ordered Mg0.5Zn0.5O in P-6m2, hexagonal, +1.6% uniaxial strain along [0001], other dimensions held
functional: rigid-ion Morse (force field)
remark: without LO-TO splitting
top optical phonon: 606 cm-1

ordered Ba0.5Sr0.5Hf0.5Zr0.5O3 in Pmmm, orthorhombic
functional: PBEsol
volume: 14.2 Å³/atom

ordered Mg0.25Zn0.75O in Pm, monoclinic, -0.75% biaxial strain in the (010) plane
functional: PBEsol
calculated smallest direct gap: 1.059 eV
lab value: Mg0.25Zn0.75O (alloy, wurtzite, P63mc): band gap 3.8 eV (film, 300 K, optical absorption)

W2MoO9 in P-3m1, +0.8% uniaxial strain along [0001]
functional: PBEsol
volume: 13.8 Å³/atom

Si5GeN8 in Pm, -1.2% uniaxial strain along [010]
functional: HSE06@PBE
calculated band gap: 5.66 eV

BaPb2Sn3O9 in P4/mmm, tetragonal, +4.5% uniaxial strain along [110], other dimensions held
functional: PBEsol
mean electron mass: 0.19 m_e

WCrN in P4/nmm, tetragonal
functional: PET-OMat-S (machine-learned potential)
shear modulus (Hill average): 129.9 GPa
Young's modulus (Hill average): 341.8 GPa
elastic constant C11: 474.2 GPa
elastic constant C12: 365.4 GPa
elastic constant C13: 158.0 GPa
elastic constant C33: 498.6 GPa

PtNi3GeSi3 in Pm, monoclinic, -0.8% biaxial strain in the (001) plane
functional: rVV10
density of states within about 0.2 eV of the Fermi level: 0.367 states/eV per atom
energy relative to the unstrained cell: 1.320 meV/atom
mean in-plane stress, positive in tension: -1.856 GPa

Li2VGaO4 in P2/m
functional: SevenNet-0 (machine-learned potential)
bulk modulus: 106 GPa

LuB4 in P4/mbm, tetragonal
functional: r2SCAN
energy of formation: -0.60 eV/atom

Co2GeSi in P21, +2.25% shear strain between [010] and [001]
functional: LDA
energy relative to the unstrained cell: 1.993 meV/atom
shear stress: 2.601 GPa

ZrRuN2 in R-3m, rhombohedral, +1% biaxial strain in the (0001) plane
functional: PBE
calculated band gap: 0.49 eV

ordered Sn0.5Ge0.5Bi2Te4 in C2/m, monoclinic
functional: HSE06@PBE
calculated smallest direct gap: 0.689 eV

GeZnO2 in P4/nmm
functional: rSCAN
density of states within about 0.2 eV of the Fermi level: 0.134 states/eV per atom

B2 IrTi
functional: r2SCAN
remark: doubtful
mean Fermi velocity: 2.907 10⁵ m/s

RbAu3NI in P3m1, trigonal
functional: PBEsol
remark: doubtful
density of states within about 0.2 eV of the Fermi level: 0.044 states/eV per atom